{"compound": "Fe2CoAl", "space_group": "P4/mmm", "method": "PET-OMat-S (machine-learned potential)", "remark": "without LO-TO splitting", "highest zone-center phonon frequency [cm⁻¹]": 355}
{"compound": "CdHgTe2", "space_group": "P3m1", "system": "-2% uniaxial strain along [11-20]", "method": "PET-OMAD-S (machine-learned potential)", "remark": "without LO-TO splitting", "highest zone-center phonon frequency [cm⁻¹]": 145}
{"compound": "monoclinic AlW7", "space_group": "#10", "method": "PET-MAD-S 1.6 (machine-learned potential)", "remark": "without LO-TO splitting", "highest zone-center phonon frequency [cm⁻¹]": 325}
{"compound": "MgGeN2", "space_group": "R3m", "system": "+1% biaxial strain in the (0001) plane", "method": "DFT-LDA", "remark": "doubtful; without LO-TO splitting", "highest zone-center phonon frequency [cm⁻¹]": 827}
{"compound": "tetragonal Nb2TaRu3", "space_group": "#123", "method": "PET-OMAD-S (machine-learned potential)", "remark": "without LO-TO splitting", "highest zone-center phonon frequency [cm⁻¹]": 220}
{"compound": "ordered GaTe0.5Se0.5", "system": "nanosheet, -1% uniaxial strain along a shortest lattice vector", "method": "PET-OMat-S (machine-learned potential)", "remark": "without LO-TO splitting", "highest zone-center phonon frequency [cm⁻¹]": 280}
{"compound": "trigonal Sr2CaO3", "space_group": "#164", "system": "+2.4% biaxial strain in the (0001) plane, other dimensions held", "method": "GGA-PBE", "remark": "without LO-TO splitting", "highest zone-center phonon frequency [cm⁻¹]": 428}
{"compound": "rhombohedral PbSnO3", "space_group": "#155", "method": "GGA-PBE", "remark": "without LO-TO splitting", "highest zone-center phonon frequency [cm⁻¹]": 568}
{"compound": "cubic NiCu2Al", "space_group": "#216", "system": "at 6 GPa", "method": "GGA-PBEsol", "remark": "without LO-TO splitting", "highest zone-center phonon frequency [cm⁻¹]": 334}
{"compound": "CrSi2", "space_group": "P6422", "method": "GGA-PBE", "remark": "without LO-TO splitting", "highest zone-center phonon frequency [cm⁻¹]": 467, "expt.": "highest zone-centre phonon = 456 cm⁻¹ (the highest Raman-active mode, at 295 K, by Raman spectroscopy, on a single crystal)"}
{"compound": "trigonal GaAl2Sb3", "space_group": "#156", "method": "r²SCAN", "remark": "without LO-TO splitting", "highest zone-center phonon frequency [cm⁻¹]": 327}
{"compound": "hexagonal close-packed Sn", "method": "r²SCAN", "remark": "without LO-TO splitting", "highest zone-center phonon frequency [cm⁻¹]": 91, "expt.": "Sn (β-Sn, I41/amd): highest zone-centre phonon = 126.6 cm⁻¹ (Γ5 mode, zero-pressure value of fit to pressure data, Raman spectroscopy)"}
{"compound": "hexagonal Rh", "space_group": "#194", "method": "r²SCAN", "remark": "without LO-TO splitting", "highest zone-center phonon frequency [cm⁻¹]": 245}
{"compound": "hexagonal Ta5NbN6", "space_group": "#174", "method": "SevenNet-0 (machine-learned potential)", "remark": "without LO-TO splitting", "highest zone-center phonon frequency [cm⁻¹]": 607}
{"compound": "tetragonal Ba2SbI", "space_group": "#123", "system": "+0.8% biaxial strain in the (001) plane", "method": "revPBE+D3(BJ)", "remark": "without LO-TO splitting", "highest zone-center phonon frequency [cm⁻¹]": 119}
{"compound": "orthorhombic NbWGeSi3", "space_group": "#38", "method": "PET-OMAD-S (machine-learned potential)", "remark": "without LO-TO splitting", "highest zone-center phonon frequency [cm⁻¹]": 356}